Simulation summary

[MS-PBEl] Li2TlNbO4 [I-42m]: enthalpy of formation = -2.04 eV/atom
[MACE-MPA-0 (machine-learned potential)] InNi8CuSn2 [P3m1] (remark: without LO-TO splitting): highest phonon wavenumber at q = 0 (without LO–TO splitting) = 214 cm⁻¹
[HSE06] CaAlBSnO6 [R3] (remark: doubtful): hole effective mass (harmonic mean over directions) = 1.705 mₑ
[r2SCAN] W3CrO12 [Cm], +3% biaxial strain in the (001) plane, other dimensions held (remark: doubtful): E_strain = 17.75 meV per atom
[r2SCAN] Ca4Cd2As2BiSb [Cm]: enthalpy of formation = -1.00 eV/atom
[LDA] InB6N4As3 [Imm2], -2.4% biaxial strain in the (010) plane: calculated E_gap = 0.00 eV
[r2SCAN] GaNbO4 [C2/m], +1.5% uniaxial strain along [100]: me* = 1.85 mₑ
[HSE06] TeO3 [R-3c], +6.75% shear strain between [1-100] and [11-20]: average nearest-neighbor distance ⟨dNN⟩ = 1.897 Å, shortest bond length from O to its first coordination sphere = 1.881 Å, longest O–neighbour distance in the first coordination sphere = 1.932 Å
[r2SCAN] LaHfNO2 [Pmma]: atomic volume = 14.0 Å^3/atom
[HSE06] Mn3Pt5 [P2/m], +1% biaxial strain in the (001) plane: calculated E_gap = 0.00 eV
[PBEsol] Pt2Pd3Ni3 [Pmmm], on the lattice of Fe2Pd3Ni3: average nearest-neighbor distance ⟨dNN⟩ = 2.547 Å, ⟨dNN⟩ (Pt site, 12-fold coordination) = 2.597 Å
[HSE06] Mg3Hg5S8 [R3m], at 3 GPa: calculated smallest valence-to-conduction band gap at the same k-point = 1.384 eV
[MACE-MPA-0 (machine-learned potential)] MnNi2Mg3 [P4/mmm] (remark: not the ground state): bulk modulus K = 68 GPa
[r2SCAN+rVV10] RuRh2Al3 [P-3m1], on the lattice of RuNi2Al3: N(E) within ~0.2 eV of EF = 0.168 states/eV per atom
[PET-MAD-S 1.6 (machine-learned potential)] Hg3Zn5S7Se [P3m1]: atomic volume = 22.3 Å^3/atom
[rVV10] C12H14Cl2N2O8 [P-1], at 3 GPa: atomic volume = 8.8 Å^3/atom; vs experimental value: C12H14Cl2N2O8 (P-1) at ambient pressure: volume = 10.17 Å³/atom (120 K, diffraction)
[r2SCAN] WMo4Ge3 [I4/mcm]: density = 10.78 g cm⁻³, average nearest-neighbor distance ⟨dNN⟩ = 2.559 Å, cell length a = 9.835 Å, cell length c = 5.002 Å, ⟨dNN⟩ (Ge site, 10-fold coordination) = 2.688 Å
[PET-OMAD-S+D3(BJ) (machine-learned potential)] In2GaAs3 [P-4m2]: enthalpy of formation = -0.16 eV/atom
[PBE0-1/3] Cu4InGaAl2S8 [Amm2], -1% uniaxial strain along [100]: calculated E_gap = 3.39 eV
[LDA] PtCo3Al4 [P4/mmm]: N(E) within ~0.2 eV of EF = 0.324 states/eV per atom
[PBEsol+DMFT] Ca2CrO3Br [P4/nmm] (remark: not the ground state): largest lasting magnetic moment of any d shell in the paramagnetic regime = 2.867 μB, largest instantaneous d-shell magnetic moment = 3.017 μB
[r2SCAN] CeNi2P2 [I4/mmm], -1.6% biaxial strain in the (100) plane: E_strain = 7.164 meV per atom, average in-plane stress (tensile positive) = -5.030 GPa
[r2SCAN] Zr3Se [Cmcm], on the lattice of Ti3Se: average nearest-neighbor distance ⟨dNN⟩ = 2.589 Å, first-shell ⟨d⟩ at the Zr site = 2.845 Å
[SevenNet-0 (machine-learned potential)] Hf3Mn2Pd [P4/mmm]: shear modulus (VRH average) = 36.10 GPa, polycrystalline Young's modulus (Hill) = 100.7 GPa, C11 = 221.2 GPa, C12 = 147.5 GPa, C13 = 120.4 GPa, C33 = 210.9 GPa